Simulation summary

| crystal | symmetry | theory | average volume per atom [Å³/atom] | experiment |
|---|---|---|---|---|
| V$_{6}$CN$_{2}$ | P4$_{2}$/mnm | r²SCAN | 11 | - |
| GdCmZr$_{2}$O$_{7}$ | Imma | r²SCAN | 14 | - |
| Al$_{3}$Fe$_{2}$La$_{5}$ | Cmcm | r²SCAN | 27 | - |
| CaPt6B2 | P6/mmm | r²SCAN | 16 | - |
| Mo$_{3}$Te$_{2}$Se$_{2}$S$_{2}$ | P3m1 | r²SCAN+rVV10 | 22 | - |
| Sn$_{4}$AsSe$_{7}$ | Cm | r²SCAN+rVV10 | 26 | - |
| Ag5Au5Zn2 | C2/m | r²SCAN | 17 | - |
| C$_{11}$H$_{12}$Cl$_{2}$ | P-1 | r²SCAN+rVV10 | 10 | - |
| CdTl$_{4}$Br$_{6}$ | P4/mnc | r²SCAN+rVV10 | 31 | - |
| Ni12Ga3As | P4/mmm | r²SCAN | 11 | - |
| VP$_{2}$O$_{7}$ | P2$_{1}$/c | r²SCAN+U | 13 | VP2O7 (P21): volume 12.38 Å³/atom (diffraction) |
| Ba5CaAg4 | C2/m | r²SCAN | 42 | - |